DFT results

[EAM (force field)] monoclinic Ta-Pt compound Ta₅Pt in C2/m (remark: without LO-TO splitting): highest phonon wavenumber at q = 0 (without LO–TO splitting) = 163 cm⁻¹
[r2SCAN] orthorhombic Mn3 Mo1 Nb3 Ta3 W2 in Imm2: mean separation ⟨d⟩ between tungsten and its 8 closest neighbors = 2.726 Å
[r2SCAN] tetragonal Mg-Cd-Cu compound MgCdCu in P4/nmm, keeping the MgAgCu lattice: ρ × λ parallel to the c axis = 11.11 10⁻¹⁶ Ω m²
[r2SCAN+D3(BJ)-ATM] tetragonal Ag2 Ba2 F2 Se1 Te1 in P4mm, (100) biaxial strain, ε = -1.5%: energy difference ΔE with respect to the unstrained lattice = 3.142 meV per atom, average in-plane stress (σ_xx + σ_yy)/2 (tensile > 0) = -1.461 GPa
[MS1] La2H2Te2SeS in Pm: hole effective mass (harmonic mean over directions) = 0.718 m₀
[AM05] tetragonal sodium magnesium aluminum sulfide (NaMg₂AlS₄) in I4̄2m, (100) biaxial strain, ε_∥ = +2.4%, ε_⊥ = 0: calculated smallest direct gap = 3.214 eV
[r2SCAN] K3P in P6/mmm: cell volume per atom = 47.1 Å³/atom
[AM05] trigonal platinum nickel silicide (PtNiSi) in P3m1: calculated band gap E_g = 0.00 eV [measured: PtNiSi (P-62m): band gap = 0 eV (metallic, no gap)]
[WC] rhombohedral beryllium zinc selenide (BeZnSe₂) in R3̄m: mean density of states in a window of roughly ±0.2 eV centred on E_F = 0.231 states/eV per atom, mean carrier speed at the Fermi energy = 4.317 10⁵ m/s
[SCAN] cubic As1 Ba2 Lu1 O6 in Fm3̄m: electron effective mass = 0.37 m₀
[PBEsol] monoclinic In2 Mg1 Se2 Te2 in C2: hole effective mass (harmonic mean over directions) = 0.223 m₀, G_VRH = 13.77 GPa, Young's modulus (Voigt–Reuss–Hill average) = 35.31 GPa, Poisson's ratio from the Hill-averaged bulk and shear moduli = 0.282, longitudinal sound speed in the polycrystalline material = 2.996 km s⁻¹, transverse elastic wave velocity in the polycrystal = 1.651 km s⁻¹
[PET-OMAD-S (machine-learned potential)] tetragonal ordered In₀.₅Ga₀.₅Sb₀.₂₅As₀.₇₅ in P4mm (remark: doubtful: the cell and its end members may not have kept one structure): enthalpy of mixing ΔH_mix from the P4/nmm end members InGaSb₂ and InGaAs₂ = 0.025 meV per atom